[HSE06] Sc2Se3 (space group Fddd): calculated Eg = 1.4 eV [experiment: band gap = 2.13 eV]
[HSE06] ordered Cd0.25Zn0.75O (space group P3m1, no. 156): calculated Eg = 1.8 eV [experiment: Cd0.25Zn0.75O (alloy, P63mc): band gap = 2.46 eV (film, near-band-edge luminescence)]
[HSE06] CuCd2GaTe4 (space group I-42m, no. 121): calculated Eg = 1.3 eV
[r2SCAN] PtSc2O4 (space group I4/mmm, no. 139): calculated Eg = 0.0 eV
[HSE06] HgAsP (space group R3m, no. 160): calculated Eg = 0.9 eV
[r2SCAN] Sr2Sb2O7 (space group Imma): calculated Eg = 2.3 eV [experiment: optical gap = 4.3 eV (from a Tauc plot, at an unstated temperature, by diffuse reflectance, on a powder)]
[r2SCAN] Nb3AuZn (space group I4mm, no. 107): calculated Eg = 0.0 eV
[HSE06] HfZr2N4 (space group Pnma, no. 62): calculated Eg = 1.1 eV
[HSE06] ErYAl2O6 (space group Pmc2_1, no. 26) (remark: 4f levels left out): calculated Eg = 7.5 eV
[G0W0 with spin-orbit coupling] ordered Hg0.4Cd0.4Zn0.2Te (space group I-4m2, no. 119): calculated Eg = 0.7 eV
[HSE06] Ba2PCl (space group R-3m): calculated Eg = 1.9 eV
[G0W0 with spin-orbit coupling] tetragonal TaO(PO4): calculated Eg = 6.3 eV
[HSE06] CaBi2Nb2O9 (space group Cmc2_1, no. 36): calculated Eg = 4.0 eV [experiment: band gap = 3.46 eV (powder, UV-visible absorption edge)]
[HSE06] Li2ZnMnF6 (space group R-3): calculated Eg = 5.2 eV
[G0W0 with spin-orbit coupling] pyrochlore Bi2Ti2O7: calculated Eg = 3.6 eV [experiment: band gap = 2.8 eV (pyrochlore, approximate)]
[DD-RSH-CAM with spin-orbit coupling] wurtzite GaAs (space group P6_3mc, no. 186): calculated Eg = 1.4 eV [experiment: GaAs (zincblende, F-43m): band gap = 1.42 eV (298 K)]
[HSE06] BaNi2F6 (space group Pnma): calculated Eg = 6.3 eV
[TASK] ZnMo2O7 (space group P2_1, no. 4): calculated Eg = 3.9 eV
[r2SCAN] La2TeS2 (space group P-3m1): calculated Eg = 2.2 eV
[HSE06] painite (CaAl9ZrO15(BO3)): calculated Eg = 6.7 eV
[PBEsol] La4GeSbTe2 (space group P2/m, no. 10): calculated Eg = 0.0 eV
[HSE06] Ca3La3(BO3)5 (space group P6_3mc, no. 186): calculated Eg = 6.5 eV
[HSE06] Cs2Pt3Se4 (space group Fmmm): calculated Eg = 2.2 eV
[DD-RSH-CAM with spin-orbit coupling] orthorhombic Bi2MoO6: calculated Eg = 3.6 eV [experiment: band gap = 2.7 eV (direct, approximate)]